MS2 run on ZrAgGe (space group P4/nmm) finished: enthalpy of formation = -0.6 eV per atom
DFT-r2SCAN run on CaSn₂S₃ (space group I4/mmm) finished: harmonic mean of the directional hole effective masses = 0.087 m₀
rVV10 run on WS2 (space group P-6m2), at 4.5 GPa finished: electron band mass = 0.55 m₀
DFT (LDA) run on SrAl₂ZrO₆ (space group R32) finished: enthalpy of formation = -3.5 eV per atom
DFT (LDA) run on CsMg₃ZnPAs₂ (space group Pmm2), -0.5% isotropic strain within the (010) plane finished: electron band mass = 0.21 m₀
DFT-HSE06 run on In₂SnN (space group P6₃/mmc) finished: V/N = 20 A^3/atom
PET-OMat-S (machine-learned potential) run on Hf2Co2Cu (space group P4/mbm) finished: B_0 = 148 GPa
DFT-PBEsol run on Ac₂CrAlO₆ (space group P4/mmm) (remark: not the ground state) finished: lowest zone-center optical phonon frequency (negative if imaginary) = 73.19 cm⁻¹
PBEsol+DMFT run on Ni₂Cu₂In₅Bi (space group P3m1) finished: maximum PM-phase persistent d-shell moment = 0.047 Bohr magnetons, instantaneous d-shell moment (maximum over sites) = 0.951 Bohr magnetons, mass enhancement factor = 1.119
DFT-HSE06 run on SrCuPb (space group P6₃/mmc), at the lattice parameters of SrCuGe finished: theoretical bandgap = 0.0 eV
HSE06+D3(BJ) run on HfZr2TiTe8 (space group P2/m), at 8 GPa finished: mean density of states in a window of roughly ±0.4 eV centred on E_F = 0.258 states/eV per atom
DFT-PBEsol run on Cs₃AuGe₄ (space group Pmmn) finished: V/N = 35 A^3/atom; vs experiment: volume 35.69 Å³/atom (diffraction)
DFT-PBEsol run on H4Pb2CuO4Br2 (space group P4mm), on the lattice of H4Pb2CuO4Cl2 (remark: doubtful: two programs disagree under PBEsol) finished: spin polarisation in the vicinity of the Fermi level = -44.51 %
DFT-PBEsol run on SrAg₃Ga (space group I4mm) finished: enthalpy of formation = -0.2 eV per atom
rev-vdW-DF2 run on Sn₂Ta₂SSe₇ (space group P3m1), +0.8% isotropic strain within the (0001) plane finished: mean density of states in a window of roughly ±0.4 eV centred on E_F = 0.370 states/eV per atom, strain-induced change in total energy = 1.327 meV atom⁻¹, mean in-plane normal stress in the tension-positive convention = 1.113 GPa
HISS run on MnFe₂Co₄Pt₂ (space group P3m1), +1% isotropic strain within the (0001) plane (remark: doubtful: the cells may be in different spin or electronic states, so their differences needn't come from the stated change) finished: mean density of states in a window of roughly ±0.2 eV centred on E_F = 0.263 states/eV per atom, spin polarisation in the vicinity of the Fermi level = -16.14 %, maximum local spin moment = 3.883 Bohr magnetons